Simulation summary

* Ag1 As2 Ce1 (P4/nmm, tetragonal): PBEsol+SOC net magnetic moment 0.07 μB/atom; vs experimental value: Ag1 As2 Ce1 (orthorhombic ordered variant of HfCuSi2 type, Pbcm): saturation moment per atom = 0.3 μB (single crystal, in a saturating field, 2 K, isothermal magnetisation)